Crystal  Space group  Case  experiment  Functional  Result
In3 La2 S6 Y1  C2/m, No. 12  +2.25% (010) biaxial strain  -  WC  direction-averaged hole mass mh (harmonic mean) 0.362 m_0
Ba1 La2 Nb2 O9  I4/mmm, No. 139  -  -  rev-vdW-DF2  average volume per atom 14.1 Å³ per atom
Mg1 Mn2 O3  C2/m, No. 12  -  -  GGA-PBEsol  highest spin magnetic moment among all atomic sites 4.351 μB
C2H2N2S2  Pbca, No. 61  external pressure of 3 GPa  C2H2N2S2 (Pbca) at ambient pressure: volume 14.53 Å³/atom (296 K, diffraction)  CHGNet 0.3.0+D3(BJ) (machine-learned potential)  average volume per atom 10.4 Å³ per atom